Crystal & Space group & System & Functional & net magnetization [Bohr magnetons per atom] & lab value \\
\hline
NiAs-type CrSb & P63/mmc & at 2.5 GPa & PBE & 1.22 & - \\
Mn1 Pt1 Te2 & No. 164 & - & LDA & 0.00 & - \\
Mn1 Na1 P1 & No. 129 & - & revPBE & 0.44 & - \\
L10 CoNi & P4/mmm & at 5 GPa & PBEsol & 1.18 & CoNi (alloy, Fm-3m) at ambient pressure: saturation moment per atom = 1.235 μB (magnetic induction) \\
Co4 Ni1 Si4 V3 & No. 6 & (001) biaxial strain, ε = -2.4% & PBE & 0.12 & - \\
NaFeO2 & C2/m & +0.8% biaxial strain in the (100) plane & r2SCAN & 0.00 & unstrained NaFeO2 (R-3m): saturation moment per atom = 1.25 μB (in a saturating field, pulsed-field magnetization to 25 T) \\
La1 Mn1 Si2 & No. 63 & (100) biaxial strain, ε = -1% & SCAN & 0.50 & La1 Mn1 Si2 (Cmcm): net moment = 0.45 μB/atom (extrapolated to infinite field, at 4.2 K, by magnetic measurements, on a polycrystal) \\
Mn3Fe2Ni5 & P4/mmm & - & WC & 2.03 & - \\